Calculated properties

formula, symmetry, system, functional, result, measured
rhombohedral Ge1 N4 Si2, R3m, -, TPSS, volume 8.9 Å³/atom, -
hexagonal Ga3 Mn5, P63/mcm, -, AM05, theoretical band gap 0.00 eV, -
monoclinic F8 Pd1 Pt1, C2, -, PBE, energy of formation -1.22 eV/atom, -
B1 niobium monocarbide, -, -, r2SCAN, volume 11.4 Å³/atom, volume = 11.16 Å³/atom (diffraction)
rhombohedral Mo6 Te8 Tl1, R-3, -, PET-OMat-S (machine-learned potential), elastic constant C44 21.91 GPa; Poisson's ratio (Hill average) 0.257; longitudinal speed of sound in a polycrystal 3.006 km/s; transverse speed of sound in a polycrystal 1.718 km/s; elastic Debye temperature 191.4 K, -
cubic Ni1 Pd1 Rh4 S8, F-43m, "+2.4% (001) biaxial strain, out-of-plane dimension fixed", PBE, "density of states within about 0.4 eV of the Fermi level 0.675 states/eV per atom; energy relative to the unstrained cell 14.72 meV/atom; mean in-plane stress, positive in tension 5.372 GPa", -
hexagonal Ge1 Si1, P-6m2, -, PBE, theoretical smallest direct gap 0.419 eV, -
GaAlAsBi, R3m, -0.5% biaxial strain in the (11-20) plane, LDA, volume 26.2 Å³/atom, -